Calculations on a two-dimensional crystal of Ge1 O4 Sn1 (uniaxially strained by +0.8% along a shortest lattice vector) with DFT (PBE) yield an energy relative to the unstrained cell of 0.538 meV/atom and a uniaxial stress, positive in tension of 0.941 N/m.
Calculations on Ge4 Pb1 Sn1 (C2) with r2SCAN+rVV10 (remark: doubtful: it includes the strain energy of another functional's geometry) yield a formation energy of 0.2 eV/atom.
With DFT (PBE), we obtain for O4 Ti1 Zr1 (Cmmm) (+2% (001) biaxial strain) (remark: doubtful) an electron effective mass of 0.91 m_e.
Calculations on Nb1 O4 V1 (Cmmm) (10 GPa) with r2SCAN meta-GGA yield a magnetic moment of 0.3 μB/atom.
With PET-MAD-S 1.6 (machine-learned potential), we obtain for F7 Rb3 Ti1 (P4/mbm) a volume of 18 Å³/atom. In experiments on F7 Rb3 Ti1 (P4/mbm), the volume is 18.28 Å³/atom (diffraction).
Calculations on chalcopyrite AgGaS2 (I-42d) with DFT (PBEsol) yield a shear modulus (Hill average) of 21.90 GPa, a Young's modulus (Hill average) of 59.70 GPa, an elastic constant C11 of 94.24 GPa, an elastic constant C12 of 65.18 GPa and an elastic constant C13 of 62.69 GPa. As measured, it has a shear modulus of 19 GPa, a Young's modulus of 52 GPa, a C11 of 87.9 GPa (tetragonal, single crystal, 298 K), a C12 of 58.4 GPa (chalcopyrite, Brillouin scattering) and a C13 of 59.6 GPa (average of published measurements).
Calculations on Si2 Sn1 (P3m1) with revPBE (remark: doubtful: it includes the strain energy of another functional's geometry) yield a formation energy of 0.2 eV/atom.
With HSE06@PBE, we obtain for Ge8 S1 Se4 Te3 (Pm) (uniaxially strained by +4.5% along [010]) a calculated smallest direct gap of 0.880 eV.
Calculations on Co1 Fe2 Ni2 Pd3 (Amm2) with DFT (PBE) yield a density of states within about 0.2 eV of the Fermi level of 0.661 states/eV per atom, a spin polarisation near the Fermi level of -57.12 % and a largest spin moment on one atom of 3.024 μB.
With DFT (PBE), we obtain for Cd1 Zr2 (I4/mmm) a volume of 22 Å³/atom.
Calculations on La1 O3 Y1 (P3̄m1) (+1.2% (0001) biaxial strain) with RPBE+SOC yield a volume of 16 Å³/atom.
With DFT-LDA, we obtain for In2 P2 Sb1 Sc1 (P6̄m2) a volume of 28 Å³/atom.